Crystal & Space group & expt. & Theory & Volume [Å³/atom] \\
\hline
Zn$_2$AuPtLa$_2$ & Pmc2$_1$ & - & DFT (PBE) & 22.4 \\
MnBrCl & Pmn2$_1$ & - & r2SCAN+U & 24.9 \\
Ru$_3$LuB$_2$ & P6/mmm & volume 12.88 Å³/atom (diffraction) & DFT (r2SCAN) & 12.8 \\
FeCrO$_5$P & C2/c & - & r2SCAN+U & 11.0 \\
CrMgK$_2$F$_6$ & Cmmm & - & r2SCAN+U & 13.6 \\
Co$_2$NiTeO$_6$ & R3 & - & r2SCAN+U & 10.7 \\
Bi$_3$Na$_3$O$_8$ & P2/m & - & r2SCAN+D3 & 15.8 \\
Li6Mg4O7 & R-3m & - & DFT (r2SCAN) & 8.5 \\
PdS$_2$ & Cc & PdS2 (Pbca): volume 18.99 Å³/atom (diffraction) & r2SCAN+rVV10 & 19.6 \\
AlMg$_2$CuSe$_4$ & Pmn2$_1$ & - & r2SCAN+rVV10 & 23.7 \\
BiAuTe2 & P3m1 & - & r2SCAN+rVV10 & 31.8 \\
β-SbO$_2$ & C2/c & volume 12.66 Å³/atom (diffraction) & r2SCAN+rVV10 & 12.7 \\
ZnLiPS$_4$ & P$\bar{4}$2$_1$m & ZnLiPS4 (I-4): volume 20.96 Å³/atom (diffraction) & r2SCAN+rVV10 & 20.8 \\
IrW$_3$TaC$_4$ & P6$_3$mc & - & DFT (r2SCAN) & 11.1 \\
Ce4B2Cl5 & Immm & - & DFT (r2SCAN) & 25.6 \\
MoK$_2$Cl$_4$ & P4/mmm & - & r2SCAN+rVV10 & 28.1 \\
KLaMn2Ge2 & P4/nmm & - & DFT (r2SCAN) & 24.4 \\
K2PdO3 & C2/m & - & DFT (PBE) & 14.6 \\
LiB$_3$C & Pnma & - & DFT (r2SCAN) & 7.8 \\
K$_5$As$_4$ & C2/m & - & r2SCAN+rVV10 & 31.4 \\
Cs2MgI2Br2 & I4/mmm & - & DFT (r2SCAN) & 40.7 \\
CaCu4Ga & P-6m2 & - & DFT (r2SCAN) & 15.3 \\
Lu$_4$Ge$_2$O & I4/mmm & - & DFT (r2SCAN) & 20.7 \\
Th$_2$AsON & Pmmn & - & DFT (r2SCAN) & 19.7 \\